Calculated properties

crystal; symmetry; case; theory; remark; result; experimental value
Hf2ZrRh; P4/mmm; +1.6% uniaxial strain along [110]; DFT (r2SCAN); -; lowest ω_opt(Γ) (< 0 if imaginary) 74.10 cm⁻¹; -
AlCsHSb; R3m; -; PET-MAD-S 1.6 (machine-learned potential); -; E_f -0.47 eV/atom; -
BaMgCd; P-6m2; -; PET-OMAD-S (machine-learned potential); -; "elastic stiffness constant C44 9.98 GPa; VRH Poisson's ratio 0.304; polycrystalline longitudinal sound velocity 2.640 km/s; transverse acoustic velocity v_T in polycrystalline form 1.401 km/s; Debye temperature from elastic wave velocities 146.3 K"; -
ordered Cs₀.₅Rb₀.₅Te; Pmc2₁; -; DFT (PBEsol); doubtful; "average high-frequency dielectric constant 6.375; mean long-wavelength refractive index 2.525"; -
P₂V; C2/m; -; SG4; -; average volume per atom 13.1 Å3/atom; -
LiAgZn2; Fm-3m; -; DFT (PBEsol); -; "average DOS within approximately ±0.2 eV of the Fermi level 0.255 states/eV per atom; average Fermi velocity 12.53 10⁵ m/s; polarization-averaged intraband plasma energy 8.622 eV; orientationally averaged ρλ figure of merit 8.488 10⁻¹⁶ Ω m²"; -
Cu2HgGeTe3Se; Cm; -; DFT (r2SCAN); -; E_f -0.18 eV/atom; -
AsCdPd₅; P4/mmm; -; HISS; -; calculated band gap 0.00 eV; -
Ag2Ga2SeSTe2; C2; -0.5% biaxial strain in the (001) plane; MACE-MPA-0 (machine-learned potential); -; average volume per atom 27.6 Å3/atom; -
CdAs2; I4122; -0.8% uniaxial strain along [001]; DFT (r2SCAN); -; lowest ω_opt(Γ) (< 0 if imaginary) 51.03 cm⁻¹; -
AgBaGe₃; I4mm; -; rev-vdW-DF2; -; average DOS within approximately ±0.2 eV of the Fermi level 0.310 states/eV per atom; -
V3GaC2; P63/mmc; -; DFT (PBEsol); -; "elastic stiffness constant C33 380.6 GPa; elastic stiffness constant C44 167.8 GPa; VRH Poisson's ratio 0.213; polycrystalline longitudinal sound velocity 8.157 km/s; transverse acoustic velocity v_T in polycrystalline form 4.928 km/s; Debye temperature from elastic wave velocities 737.8 K"; -
D019 Ir₃W; -; -; BEEF-vdW; -; average DOS within approximately ±0.4 eV of the Fermi level 0.614 states/eV per atom; -
CuLuOS; Cmme; -; WC; doubtful: it includes the strain energy of another functional's geometry; E_f -2.03 eV/atom; -
Cs2Rb2NaAg3S4; Fmm2; -; DFT (PBEsol); -; "m_h* (harmonic average over directions) 0.913 mₑ; modulus of rigidity (Hill average) 12.59 GPa; isotropic Young's modulus in the Voigt–Reuss–Hill (VRH) scheme 32.32 GPa; VRH Poisson's ratio 0.283; polycrystalline longitudinal sound velocity 2.942 km/s"; -
AuK₂LiS₂; C2/m; -; DFT (PBEsol); without LO-TO splitting; highest-frequency Γ mode without LO–TO splitting 593 cm⁻¹; -
In₂N₇Sc₄Y; R3m; -; AM05; -; calculated minimum vertical band gap 1.280 eV; -
ordered Sr₂Zn₀.₅Cd₀.₅Bi₂; Cm; -; DFT (r2SCAN); without LO-TO splitting; highest-frequency Γ mode without LO–TO splitting 148 cm⁻¹; -
LaPt₂ScZn; I4̄m2; -; DFT (PBEsol); -; "elastic stiffness constant C33 178.3 GPa; elastic stiffness constant C44 11.76 GPa; VRH Poisson's ratio 0.416; polycrystalline longitudinal sound velocity 3.643 km/s; transverse acoustic velocity v_T in polycrystalline form 1.381 km/s; Debye temperature from elastic wave velocities 171.2 K"; -
GaInTe₅; I4̄; -; TASK; -; effective mass of electrons 0.26 mₑ; -
BGa₃P₄; P4̄m2; -; revTPSS; -; average volume per atom 17.9 Å3/atom; -
AgIrTi₄; P4/mmm; -; DFT (LDA); -; average DOS within approximately ±0.2 eV of the Fermi level 0.521 states/eV per atom; -
TiCu2Al; Fm-3m; -; mBEEF; -; average volume per atom 13.3 Å3/atom; volume = 13.66 Å³/atom (diffraction)
M-type LuO₄Ta; C2/c; -1.5% uniaxial deformation along [001]; DFT (r2SCAN); -; calculated band gap 4.61 eV; -